DFT results

Q: What does rev-vdW-DF2 give for BiPbCaBa (#47)?
A: The density of states within about 0.2 eV of the Fermi level is 0.539 states/eV per atom and the mean Fermi velocity is 7.406 10⁵ m/s.

Q: What does DFT-r2SCAN give for Zn2K3RbSe4 (#8)?
A: The theoretical smallest direct gap is 2.751 eV.

Q: What does DFT-PBEsol give for TaHfB4 (#47)?
A: The lowest optical phonon at the zone centre (negative if imaginary) is 154.2 cm⁻¹, the electron-phonon coupling constant λ is 0.417 and the electrons' mean free path at 300 K is 13.15 nm.

Q: What does DFT-PBEsol give for Bi2CaBaO4I2 (#38) (+3% (001) biaxial strain)?
A: The volume is 23 Å³ per atom.

Q: What does PBEsol+DMFT give for GaNiTa (#216)?
A: The largest lasting moment of a d shell in the paramagnet is 0.025 μB and the largest instantaneous moment of a d shell is 1.052 μB.

Task: estimate the GFN1-xTB (tight binding) result for Al4P3As (#160).
Answer: bulk modulus 69 GPa

Task: estimate the DFT-PBEsol result for ZnGePAs (#9).
Answer: elastic Debye temperature 367.9 K

Task: estimate the HISS result for Cu2ZnSnSe4 (I-42m) (+1% biaxial strain in the (110) plane).
Answer: theoretical band gap 1.1 eV
Experiment gives unstrained Cu2ZnSnSe4 (I-4) a band gap of 1.0 eV (direct).

Q: What does PET-MAD-S 1.6 (machine-learned potential) give for BiLaLi2Te4 (#10)?
A: The bulk modulus is 33 GPa.

Q: What does r2SCAN0 give for GeSi3 (#63) (-2.25% (001) biaxial strain)?
A: The theoretical band gap is 1.5 eV.

Q: What does TM give for NiAsTe (#31)?
A: The formation energy is -0.2 eV per atom.

Task: estimate the SevenNet-0 (machine-learned potential) result for Al2PtHf6 (#189) (-1% (11-20) biaxial strain).
Answer: energy relative to the unstrained cell 0.929 meV/atom and mean in-plane stress, positive in tension -0.732 GPa

Q: What does DFT-HSE06 give for BaTa2O6 (P4/mmm)?
A: The theoretical band gap is 3.7 eV.
Experiment gives BaTa2O6 (orthorhombic) a band gap of 4.1 eV.

Task: estimate the r2SCAN+D3(BJ)-ATM result for ZnPt2Ba2 (#71).
Answer: formation energy -0.7 eV per atom

Q: What does DFT-HSE06 give for Mg2CaNP (#123)?
A: The theoretical smallest direct gap is 0.907 eV.

Q: What does DFT-r2SCAN give for LaAgOSe (P4/nmm) (+1% uniaxial strain along [001])?
A: The static dielectric constant is 22.

Q: What does vdW-DF3-opt2 give for Mg5Hf (#65)?
A: The density of states within about 0.2 eV of the Fermi level is 0.660 states/eV per atom.

Task: estimate the DFT-PBEsol result for Na4OBrI (I4mm).
Answer: volume 23 Å³ per atom

Task: estimate the DFT-r2SCAN result for AuCoTe2 (P63/mmc).
Answer: formation energy -0.1 eV per atom

Task: estimate the DFT-HSE06 result for SnAgBaNaSe4 (#82).
Answer: formation energy -1.1 eV per atom

Task: estimate the mBEEF result for NiO (#166).
Answer: net magnetic moment 0.0 μB per atom

Task: estimate the EAM (force field) result for AuPt7 (#225).
Answer: shear modulus (Hill average) 52.41 GPa, Young's modulus (Hill average) 147.6 GPa, elastic constant C11 316.9 GPa, elastic constant C12 242.0 GPa, elastic constant C44 65.68 GPa and Poisson's ratio (Hill average) 0.408

Task: estimate the DFT-PBEsol result for Cd3MgTe4 (#38).
Answer: volume 34 Å³ per atom

Task: estimate the DFT-PBEsol result for GaAlAu4Mg2Ca2 (#21) (-1.5% (010) biaxial strain).
Answer: energy relative to the unstrained cell 2.436 meV/atom and mean in-plane stress, positive in tension -1.336 GPa

Task: estimate the PET-MAD-S 1.6+D3(BJ) (machine-learned potential) result for Sb2STeSe (#10).
Answer: bulk modulus 32 GPa

Q: What does DFT-r2SCAN give for Ru2Si (Fm-3m)?
A: The density of states within about 0.2 eV of the Fermi level is 1.047 states/eV per atom and the mean Fermi velocity is 5.123 10⁵ m/s.

Q: What does DFT-HSE06 give for Hg2GeO4 (#70)?
A: The theoretical smallest direct gap is 2.551 eV.

Q: What does DFT-PBEsol give for Ta3HfN4 (#47)?
A: The lowest optical phonon at the zone centre (negative if imaginary) is -167.3 cm⁻¹.

Task: estimate the DFT-HSE06 result for Al2Se3 (#9) (+2% equibiaxial strain in (001), other strain components zero).
Answer: theoretical smallest direct gap 2.876 eV, energy relative to the unstrained cell 3.839 meV/atom and mean in-plane stress, positive in tension 1.140 GPa
In experiments on unstrained Al2Se3 (α, monoclinic, Cc), the band gap is 3.1 eV.

Q: What does DFT-r2SCAN give for VRb2Cl3F (#71) (remark: not the ground state)?
A: The lowest optical phonon at the zone centre (negative if imaginary) is 47.29 cm⁻¹.

Q: What does N12 give for SiO2 (#5) (remark: without LO-TO splitting)?
A: The highest zone-center phonon frequency is 1247 cm⁻¹.
In the lab, SiO2 (P42/mnm) shows a highest zone-centre phonon of 966.2 cm⁻¹ (Raman).

Task: estimate the CHGNet 0.3.0 (machine-learned potential) result for AlGa2P3 (#156) (-1% (0001) biaxial strain).
Answer: energy relative to the unstrained cell 1.285 meV/atom and mean in-plane stress, positive in tension -0.963 GPa